Formula, Space group, System, Functional, Remark, Result, measured
chalcopyrite cadmium germanium phosphide, #122, -, "AMSET without the carriers' screening of phonons (r2SCAN's bands fitted to HSE06's, with spin-orbit coupling)", -, AMSET thermopower at n = 10¹⁹ cm⁻³ and T = 900 K -476 uV/K; electron POP scattering rate at 900 K (undoped crystal) 57.2 per ps, -
Y2CO, R-3m, -, DFT-r2SCAN, -, cell volume per atom 15.3 Å³/atom, -
tetragonal ordered Mg0.2Zn0.8Se, #82, -, DD-r2SCANH with spin-orbit coupling, -, theoretical E_gap 3.02 eV, -
tetragonal Mg-Ag compound Mg5Ag3(210) surface, #140, -, DFT-r2SCAN, -, vacuum work function 3.94 eV, -
tetragonal magnesium cadmium zinc telluride (MgCdZn2Te4), #121, -, Boltzmann equation in r2SCAN, -, "coherence fraction κ_C/(κ_P + κ_C) at room temperature from r2SCAN BTE calculations 1.00 %; ratio of largest to smallest principal lattice thermal conductivity at room temperature from the phonon Boltzmann equation at the r²SCAN level 1.07; minimum principal component of κ_ph(300 K) from the BTE at the r²SCAN level 6.18 W m-1 K-1; average phonon broadening relative to mode frequency at room temperature from the BTE with the r2SCAN functional 1.10 %; r2SCAN BTE lattice thermal conductivity at room temperature, averaged over x, y and z 6.48 W m-1 K-1", -
cubic Au-Pb compound Au3Pb, #221, -, "Meep, on r2SCAN", -, wire grid polariser extinction ratio (ER) at 193 nm 11.9 dB; TM transmittance of the wire grid at 193 nm 25 %, -
GeTe, Pnma, -, DFT-HSE06, -, theoretical E_gap 0.54 eV, "GeTe (amorphous): optical gap = 0.5 eV (300 K, photon energy where absorption coefficient is 100 cm-1, optical absorption)"
trigonal MgHgSeS, #156, -, strained cells' stresses (r2SCAN+rVV10), -, longitudinal modulus used as AMSET input 76 GPa, -
tetragonal lanthanum cadmium oxide (LaCdO), #129, -, DFT-r2SCAN, -, crystal density 6.12 g/cm^3; energy relative to competing phases 75 meV/atom; cohesive energy of the solid 4.75 eV atom⁻¹; DOS at the Fermi level 0.43 per eV per atom, -
Co2Al3, I4/mmm, (001) surface, DFT-r2SCAN, -, surface formation energy 1.57 J m-2, -
monoclinic sodium indium germanide (Na2In3Ge), #8, -, DFT-r2SCAN, -, crystal density 4.95 g/cm^3; energy relative to competing phases 25 meV/atom; cohesive energy of the solid 2.41 eV atom⁻¹; DOS at the Fermi level 0.26 per eV per atom, -
monoclinic Sr2GeO4 (strontium orthogermanate), #14, -, "HSE06, of the electrons alone, at long wavelengths", -, linear birefringence 0.030; refr. index 1.759, -
Bi2GeS4, R-3m, -, HSE06+D3, -, theoretical E_gap 1.04 eV, -
monoclinic praseodymium gallium telluride (Pr3GaTe2), #12, temperature: 300, r2SCAN+rVV10, -, "relative weight of four-phonon processes in the scattering of heat-conducting phonons at room temperature (r2SCAN Boltzmann transport) 10.0 %; phonon mean-free-path at a normalised accumulated thermal conductivity of 0.5 at room temperature (Peierls–Boltzmann equation, r²SCAN) 44.7 nm", -
rock-salt NbC, Fm-3m, -, DFT-PBEsol, -, resistivity of a square wire of width 8 nm at room temperature 22.7 μΩ·cm, -
tetragonal Mg-In-Bi compound MgIn2Bi, #123, -, r2SCAN+rVV10, -, theoretical E_gap 0.00 eV, -
orthorhombic cesium phosphide (Cs2P3), #69, -, HSEsol, -, magnetization M 0.00 μ_B/atom, -
tetragonal ordered MgTe0.8S0.2, #82, "temperature: 900, bands: hse06, doping: 20", r2SCAN's bands fitted to HSE06's (with spin-orbit coupling), -, HSE06+SOC band gap of the bands used (negative for band overlap) 3.05 eV, -
monoclinic Mg2GeSiN4, #7, gap: HSE06, the Bethe-Salpeter equation (on r2SCAN's bands), -, E_b^BSE (lowest singlet exciton) 0.204 eV; E(first bright exciton) − E(S_1) 0.000 meV; offset above S_1 of the lowest singlet exciton that is not optically dark 0.000 meV; total oscillator strength density of the lowest-lying bright exciton 0.57 per nm³; lowest bright exciton oscillator strength for optimally polarised light 1.7 per nm³, -
monoclinic Na4GaAl2Ge3O12Br, #9, -, DFT-r2SCAN, -, cell volume per atom 16.5 Å³/atom, -
orthorhombic cadmium zinc selenide (Cd2ZnSe3), #44, -, DFT-r2SCAN, -, "lattice thermal conductivity along the a axis at room temperature from the Boltzmann transport equation with r2SCAN 5.99 W m-1 K-1; b-axis lattice thermal conductivity at room temperature from the Boltzmann transport equation with r2SCAN 5.37 W m-1 K-1; lattice thermal conductivity κ_L in the c direction at room temperature from the phonon BTE with the r2SCAN functional 5.67 W m-1 K-1; phonon mean-free-path at a normalised accumulated thermal conductivity of 0.5 at room temperature (Peierls–Boltzmann equation, r²SCAN) 141.7 nm; average lattice thermal conductivity κ_L at room temperature without isotope scattering (Boltzmann transport equation, r2SCAN) 5.77 W m-1 K-1; relative weight of four-phonon processes in the scattering of heat-conducting phonons at room temperature (r2SCAN Boltzmann transport) 20.1 %", "Cd2ZnSe3 (alloy, P63mc): thermal conductivity = 2.449 W/(m K) (295 K, photopyroelectric diffusivity and effusivity)"
tetragonal MgGeP2 (magnesium germanium phosphide), #122, -, DFT-r2SCAN, -, cell volume per atom 22.0 Å³/atom, -
orthorhombic nickel selenide (Ni2Se), #63, -, DFT-r2SCAN, -, "current spin polarization (I_maj − I_min)/(I_maj + I_min) 46 %; smallest principal value of the plasma frequency tensor 1.65 eV; maximum directional plasma frequency ω_p,max 4.07 eV; ρλ product 15.5 10⁻¹⁶ Ω m²; ρλ along the best axis 10.2 10⁻¹⁶ Ω m²; ρλ figure of merit along the least favorable axis 57.7 10⁻¹⁶ Ω m²", -
Ba(N3)Cl, P21/m, -, DFT-r2SCAN, -, electron DOS mass 1.13 m_e; hole density-of-states effective mass 12.37 m_e; minimum CB to CB+1 separation ΔE_min around the CBM 0.40 eV; smallest principal value of the conduction-band effective mass tensor 0.66 m_e; maximum directional electron effective mass 2.13 m_e; energy separation between the CBM and the opposite-spin conduction band edge 0.00 eV, -
AlGeTe3, P-31m, -, "strained cells' levels (r2SCAN, without spin-orbit coupling)", -, deformation potential constant E_1 for electrons 2.9 eV, -
orthorhombic SbAsSe3, #62, -, r2SCAN+rVV10, -, E_f -0.20 eV atom⁻¹, -
Nb2Te4O13, Pc, -, DFT-r2SCAN, -, "theoretical smallest direct band-gap energy E_g,dir 3.06 eV", -
orthorhombic Li-Ca-Ga compound Li4CaGa, #74, -, "phonons alone in r2SCAN, at 300 K", relaxed again into space group Imma, "electron λ_mfp (300 K, r2SCAN) 5.9 nm", -
tetragonal aluminum tantalum oxide (AlTa2O6), #136, -, DFT-HSE06, -, theoretical E_gap 1.47 eV, -
rhombohedral nickel platinum fluoride (NiPtF6), #148, -, Boltzmann equation in r2SCAN, -, coherence fraction κ_C/(κ_P + κ_C) at room temperature from r2SCAN BTE calculations 2.00 %; average phonon broadening relative to mode frequency at room temperature from the BTE with the r2SCAN functional 2.30 %, -
triclinic CaAs2P, #2, -, r2SCAN+rVV10, -, E_f -0.71 eV atom⁻¹, -
Ta3Ir5, Cmmm, -, "HSE06, intrinsic part, bands filled at 300 K", without its moments, spin Hall conductivity σ_SH from the HSE06 hybrid functional 242 ħ/e S/cm; SHC for spin along the spin-current direction (HSE06) 55 ħ/e S/cm, -